| crystal | space group | system | method | V/N [Å³ per atom] | measured |
|---|---|---|---|---|---|
| Co$_2$P | Fm$\bar{3}$m | (001) biaxial strain, ε = +1.5% | GGA-PBEsol | 11.3 | unstrained Co2P (Pnma): volume = 10.92 Å³/atom (diffraction) |
| Cs$_2$LiScCl$_6$ | R$\bar{3}$m | - | GGA-PBEsol | 26.7 | volume = 27.66 Å³/atom (diffraction) |
| TiV$_4$Si$_3$ | I4/mcm | (001) biaxial strain, ε = -2.4% | LDA | 12.3 | - |
| alpha-cristobalite SiO$_2$ | - | - | PET-MAD-S 1.6+D3(BJ) (machine-learned potential) | 13.7 | volume = 14.35 Å³/atom (diffraction) |
| PbSi$_4$Ge$_5$ | I$\bar{4}$m2 | (001) biaxial strain, ε = -2% | PET-OMAD-S (machine-learned potential) | 22.5 | - |
| W$_4$S$_3$Se$_5$ | Cm | -1.5% strain applied along the [010] axis | PBE+D3(BJ) | 18.7 | - |
| HfSnS$_4$ | Cmmm | at a pressure of 1 GPa | GGA-PBEsol | 22.4 | - |
| AlB2-type NbB$_2$ | - | - | PET-OMat-S (machine-learned potential) | 9.4 | - |
| TiPdSi$_4$ | R$\bar{3}$m | - | GGA-PBEsol | 15.7 | - |
| MgZn5O6 | P3m1 | +1.6% biaxial strain in the (10-10) plane | rigid-ion Morse (force field) | 11.8 | - |
| FeCoPtNi | Pmmm | - | EAM (force field) | 11.7 | - |
| Sc$_2$AlGa$_3$N$_6$ | P2/m | - | LDA | 9.7 | - |
| B2 FeCo | Pm$\bar{3}$m | - | LDA | 10.6 | volume = 11.66 Å³/atom (diffraction) |
| BaSrTi$_2$O$_6$ | P4mm | - | PET-MAD-S 1.6+D3(BJ) (machine-learned potential) | 12.3 | - |
| MnFeNi$_6$ | P4/mmm | (001) biaxial strain, ε = +1.5% | MEAM (force field) | 11.4 | - |
| Nb$_2$O$_5$ | Cmmm | -1% strain applied along the [001] axis | GGA-PBEsol | 13.6 | unstrained Nb2O5 (C2/c): volume = 11.91 Å³/atom (diffraction) |